With LDA, we obtain for AsSeCl (C2/m) (at 2 GPa) a volume per atom of 21.9 A^3/atom.
Calculations on Heusler VFe2Si (7.5 GPa) with r²SCAN+SOC yield a calculated band gap of 0.00 eV.
Calculations on Sc2InAlN4 (P2/m, #10) with SG4 yield a volume per atom of 10.9 A^3/atom.
With r2SCAN, we obtain for SrPdP (I41md, #109) (under uniaxial strain of -1.5% in the [100] direction, other dimensions fixed) a lowest q = 0 optical phonon frequency ν_opt (minus sign if imaginary) of 103.0 cm⁻¹.
With r2SCAN, we obtain for Ca2ZrTiN4 (P2/m) (at 4 GPa) a volume per atom of 12.2 A^3/atom.
With r2SCAN, we obtain for BaPbF6 (R-3) (+6.75% shear strain between [1-100] and [0001]) a calculated band gap of 4.01 eV.
Calculations on tetragonal TaNi3 with PBEsol+DMFT yield a largest lasting magnetic moment of any d shell in the paramagnetic regime of 0.050 Bohr magnetons, a maximum instantaneous local moment of a d shell of 1.034 Bohr magnetons and a quasiparticle mass enhancement of 1.190.
Calculations on Sn2Ge3Si3 (Cmm2) with HSE06 yield a θD from the mean sound velocity of 371.9 K.
With HISS, we obtain for TaO (R-3m, #166) (16 GPa) a volume per atom of 10.3 A^3/atom. Measurements on TaO (Fm-3m) at ambient pressure find a volume of 10.50 Å³/atom (diffraction).
With PET-OMAD-S (machine-learned potential), we obtain for Cu4TiTe3S (Cm, #8) a K0 of 65 GPa.
With r2SCAN, we obtain for WCo2B4 (Immm) a resistivity ρ at 300 K of 9.9 micro-ohm cm.
With PET-OMAD-S (machine-learned potential), we obtain for Pb3ZnSTe3 (R3m) a K0 of 47 GPa.